Calculated properties

tetragonal NiCu in I4_1/amd (+2.25% (001) biaxial strain) was studied in DFT (PBE) (remark: doubtful), where its out-of-plane strain normal to (001) equals -3.057 %.
rhombohedral GeSi3C in R3m (+3.6% (0001) biaxial strain) was studied in DFT (PBE), where its a-axis lattice constant equals 3.737 Å, its lattice parameter c equals 44.61 Å, its crystallographic density D_x equals 3.119 g/cm3, its ⟨d_NN⟩ equals 2.164 Å, its d_min(Si–first shell) equals 1.910 Å and its distance from Si to its farthest first-shell neighbor equals 2.432 Å.
NaBaTiBiO6 in F-43m (at 12 GPa) was studied in PBE+U, where its atomic volume equals 12.7 A^3/atom.
tetragonal Mg2Mn2N in P4/mmm (under uniaxial strain of +1% in the [100] direction) was studied in DFT (PBE) (remark: not the ground state), where its atomic volume equals 13.9 A^3/atom.
Within DFT (PBEsol), tetragonal Ba2NbPbO6 in P4/mmm (cell parameters taken from Sr2NbPbO6) is found to have a N(E) within ~0.2 eV of E_F of 0.083 states/eV per atom.
Within DFT (r2SCAN), cubic WO3 in Pm-3m is found to have an atomic volume of 13.8 A^3/atom. In the lab, WO3 (P21/c) shows a volume of 13.24 Å³/atom (diffraction).
tetragonal Ni9Sn2Sb in I4/mmm (under uniaxial strain of +3% in the [100] direction) was studied in SevenNet-l3i5 (machine-learned potential), where its ΔE vs. the undeformed cell equals 3.775 meV atom⁻¹ and its σ (uniaxial, tension positive) equals 3.190 GPa.
Within RPBE, Ruddlesden-Popper Sr3Mo2O7 in I4/mmm (-2% biaxial strain in the (001) plane) (remark: doubtful) is found to have a ΔE vs. the undeformed cell of 10.66 meV atom⁻¹.
Within DFT (PBE), La5AgPb3 in P63/mcm (+2.4% biaxial strain in the (10-10) plane) (remark: doubtful) is found to have a N(E) within ~0.4 eV of E_F of 1.011 states/eV per atom.
K2PdCl4 in P4/mmm (+1.5% biaxial strain in the (001) plane) was studied in DFT (r2SCAN), where its lowest zone-center optical phonon frequency (negative if imaginary) equals 85.05 cm-1.
Within AM05, an ultrathin sheet of MnBi2S4 (+0.5% in-plane biaxial strain) is found to have a CBM depth below vacuum of 4.53 eV.
Within DFT (LDA), anatase TiO2 in I4_1/amd is found to have an atomic volume of 11.0 A^3/atom. Measurements on it find a volume of 11.36 Å³/atom (diffraction).
Within r²SCAN+D3(BJ), trigonal ordered In0.25Ga0.75Se in P3m1 is found to have a calculated energy band gap of 0.99 eV.
Within DFT (PBEsol), beta-NaS in P63/mmc is found to have an atomic volume of 21.6 A^3/atom. Experiment gives NaS (R-3m) a volume of 26.23 Å³/atom (diffraction).
trigonal TaZr2C2N in P3m1 (cell parameters taken from HfZr2C2N) was studied in DFT (PBEsol), where its ⟨d_NN⟩ equals 2.272 Å and its Ta-site bond length averaged over the 6 nearest neighbours equals 2.250 Å.
rhombohedral Ti2TaNbN4 in R3m (+1.6% (0001) biaxial strain) was studied in DFT (r2SCAN), where its a-axis lattice constant equals 3.091 Å, its lattice parameter c equals 29.86 Å, its crystallographic density D_x equals 8.579 g/cm3, its ⟨d_NN⟩ equals 2.153 Å, its d_min(Ta–first shell) equals 2.176 Å and its distance from Ta to its farthest first-shell neighbor equals 2.192 Å.